compound	symmetry	case	method	remark	result	experimental value
ordered VSi0.5Ge0.5	Pmc2_1, #26	-	PET-OMat-S (machine-learned potential)	without LO-TO splitting	highest zone-center phonon 382 cm-1	-
VCdBr4	C2/m, #12	up-up-down spin configuration	DSH	-	computed band gap 4.25 eV	-
Ba2Mn2O5	P4/mmm, #123	-	r2SCAN	not the ground state	volume 14.1 Å³/atom	-
Sn2Si4GeC	Pm, #6	+1.12% shear, axes [001] and [010]	r2SCAN	-	density of states within about 0.2 eV of the Fermi level 0.082 states/eV per atom; energy relative to the unstrained cell 0.442 meV/atom; shear stress 0.602 GPa	-
Hf2ZrVN4	Pmmm	at 6 GPa	HISS	-	density of states within about 0.2 eV of the Fermi level 0.195 states/eV per atom; spin polarisation near the Fermi level 0.50 %; largest spin moment on one atom 2.205 μB	-
Ag4TeSeS6	P1, #1	-	PET-OMat-S (machine-learned potential)	-	formation energy -0.01 eV/atom	-
Nb6Sn2As	P-62m, #189	lattice parameters set to Hf6Sn2As values	PBEsol	-	density of states within about 0.2 eV of the Fermi level 0.948 states/eV per atom	-
ErFeC2	Amm2, #38	-	HSE06	doubtful	volume 12.3 Å³/atom	-
VNi2Te6	C2/m	at 1.5 GPa	HSE06+D3(BJ)	-	density of states within about 0.2 eV of the Fermi level 0.280 states/eV per atom; spin polarisation near the Fermi level 36.64 %; largest spin moment on one atom 2.022 μB	-
Mg2RhAl3	R-3m	-	PBEsol	-	formation energy -0.41 eV/atom	-
Fe6IrAl	R-3m, #166	-	PET-OMat-S (machine-learned potential)	-	bulk modulus 150 GPa	-
CaAuGa	Pnma, #62	-	PBEsol	-	volume 20.7 Å³/atom	volume = 21.31 Å³/atom (diffraction)
TaRu2Al5	I4/mmm, #139	-	MACE-MPA-0 (machine-learned potential)	-	lowest optical phonon at the zone centre (negative if imaginary) 102.9 cm⁻¹	-
CoPtNi2Ag4	I4mm, #107	-	HSE06	doubtful	lowest optical phonon at the zone centre (negative if imaginary) 76.04 cm⁻¹	-
CH3Cl	Cmc2_1, #36	at 4.5 GPa	rVV10	-	volume 9.2 Å³/atom	-
ordered Sb2S1.5Se1.5	-	2D form	SCAN	doubtful	electron affinity 4.45 eV	-
MgGa2S2Se2	P1, #1	-	LC-ωPBE	-	volume 23.3 Å³/atom	-
LuGaAl2O6	P4/mmm	-	SevenNet-l3i5 (machine-learned potential)	without LO-TO splitting	highest zone-center phonon 881 cm-1	-
CaHgGa6	P4/mmm	at 5 GPa	r2SCAN	-	lattice constant a 4.490 Å; lattice constant c 7.661 Å; density 7.086 g/cm³; mean distance to the nearest neighbour 2.612 Å; mean distance from the Hg site to its 8 nearest neighbours 2.669 Å	-
AgIrCu2Al2	Fmm2, #42	-	HSE06	-	formation energy -0.04 eV/atom	-
RbCuGe2	P4_2/mmc, #131	-	PBEsol	doubtful: it relaxed to a cell whose proportions differ from the given one's by over 8%	formation energy 0.54 eV/atom	-
BaMg2Si2O7	C2/c, #15	-1% [100] uniaxial strain	PBEsol	-	electron effective mass 0.42 m_e	-
Eu2H3F	P-3m1, #164	-	SevenNet-l3i5 (machine-learned potential)	-	formation energy -1.28 eV/atom	-
cubic double perovskite Ba2BiTaO6	-	at 10 GPa	revTPSS	-	electron effective mass 0.80 m_e	-